r2SCAN meta-GGA run on Na2AgTlF6 in No. 146, neutral native thallium interstitial, relative to the pure elements, supercell of 30 atoms finished: formation energy = 0.37 eV
r2SCAN meta-GGA run on L12 Ni3Ge(311) surface, film thickness 5.3 Å finished: ⟨dNN⟩ = 2.374 Å, vertical distance between the film's topmost and bottommost nuclei = 4.149 Å, smallest interatomic separation = 2.354 Å
OFR2 run on HfPo(11-20) surface in No. 194, film thickness 9.3 Å finished: mean density of states in a window of roughly ±0.4 eV centred on EF = 0.631 states/eV per atom
r2SCAN meta-GGA run on BaCrP2O7 in No. 2, neutral vacant oxygen site (site 6 of 7), relative to the pure elements, supercell of 44 atoms finished: formation energy = 4.83 eV
r2SCAN meta-GGA run on Hf6GaP2 in P-62m finished: mean density of states in a window of roughly ±0.2 eV centred on EF = 0.246 states/eV per atom
HSEsol run on MgHg2Te3(010) surface in No. 44, film thickness 13.8 Å finished: computed min. direct gap = 1.477 eV
r2SCAN meta-GGA run on Nb6CN2, thin film exposing the (10-10) face, thickness t ≈ 9 Å (ordered-cell indices), Ta substitution at the outermost Nb sites finished: E_vac − EF = 3.84 eV
GGA-PBEsol run on LaCu2InGe in P4/nmm finished: frequency of the lowest Γ-point optical mode (negative values denote imaginary frequencies) = 60.51 cm-1
HSE06 hybrid DFT run on Ga3PSb2 in No. 146, substitutional indium impurity at the gallium site (site 3 of 4), 1 of 24 replaced finished: computed maximum bandgap in the neighbourhood of the Fermi energy = 0.255 eV, computed HOMO-LUMO gap = 0.255 eV
GGA-PBEsol run on Ru4BeSn7 in Imma, far pair (remark: doubtful) finished: binding energy Eb of the defect pair (negative for attraction) = -0.138 eV
HSE06 hybrid DFT run on Ta3Nb2TiC6 in No. 1, neutral vacant tantalum site (site 3 of 3), relative to the pure elements, supercell of 24 atoms (remark: doubtful: it includes the strain energy of another functional's geometry) finished: formation energy = 5.96 eV
N12 run on 2H-vanadium diselenide, neutral oxygen interstitial, 24-atom supercell (remark: doubtful: the moment doesn't fit the electron count, so bands are partly filled on this k-mesh) finished: net spin magnetization integrated over the cell = 4.812 μB, max. atomic spin moment ms = 0.796 μB
PET-MAD-S 1.6+D3(BJ) (machine-learned potential) run on TeAsCl in No. 36 finished: volume per atom = 26.8 A^3/atom
GGA-PBEsol run on NiTe2V2O10 in P-1, neutral O vacancy (next to 1 Te and 2 V), 30-atom cell, from the pure elements finished: formation energy = 3.08 eV
DFT-LDA run on ordered MnClBr0.5I0.5 in No. 8, substitutional indium impurity at the manganese site (next to 3 Br and 3 Cl), 1 of 8 replaced (remark: doubtful: the moment doesn't fit the electron count, so bands are partly filled on this k-mesh) finished: net spin magnetization integrated over the cell = 4.664 μB, max. atomic spin moment ms = 4.307 μB
r2SCAN+D3(BJ) run on La3Y2LuO9 in No. 156, neutral vacant yttrium site (site 1 of 2), relative to the pure elements, supercell of 30 atoms finished: formation energy = 12.47 eV
r2SCAN+SOC run on Ti4TaAl5 in P2/m, neutral Al vacancy (site 1 of 3), 30-atom cell finished: mean density of states in a window of roughly ±0.4 eV centred on EF = 0.761 states/eV per atom
BEEF-vdW run on Ti4Co7Ge3Si3 in No. 160, substitutional gold impurity at the cobalt site (12-fold site), 1 of 14 replaced (remark: doubtful: it includes the strain energy of another functional's geometry) finished: substitution energy E_sub = 1.90 eV
r2SCAN meta-GGA run on Mg2VRh5B2 in No. 127, neutral vacant magnesium site, 40-atom supercell finished: mean density of states in a window of roughly ±0.4 eV centred on EF = 0.360 states/eV per atom, spin polarization around the Fermi energy = 16.47 %, net spin magnetization integrated over the cell = 0.985 μB, max. atomic spin moment ms = 0.316 μB
GGA-PBEsol run on SrTiN2(100) surface in No. 129, film thickness 17.3 Å finished: computed min. direct gap = 1.020 eV; vs experiment: bulk SrTiN2 (P4/nmm): band gap = 1.63 eV (polycrystal, optical absorption edge)
PET-OMat-S (machine-learned potential) run on ordered Si0.375Ge0.625 in No. 8 finished: ΔH_mix from the P63/mmc end members Si and Ge = 22.97 meV/atom
r2SCAN meta-GGA run on AgCu3(101) surface in No. 129, film thickness 8.0 Å finished: E_vac − EF = 4.38 eV
HSE06 hybrid DFT run on KNaTeBr6 in P312, neutral Br interstitial, 27-atom cell, from the pure elements (remark: doubtful: it includes the strain energy of another functional's geometry) finished: formation energy = 0.87 eV
r2SCAN meta-GGA run on Co3Al3Si in No. 166 finished: mean density of states in a window of roughly ±0.4 eV centred on EF = 0.377 states/eV per atom, spin polarization around the Fermi energy = 19.44 %, max. atomic spin moment ms = 0.494 μB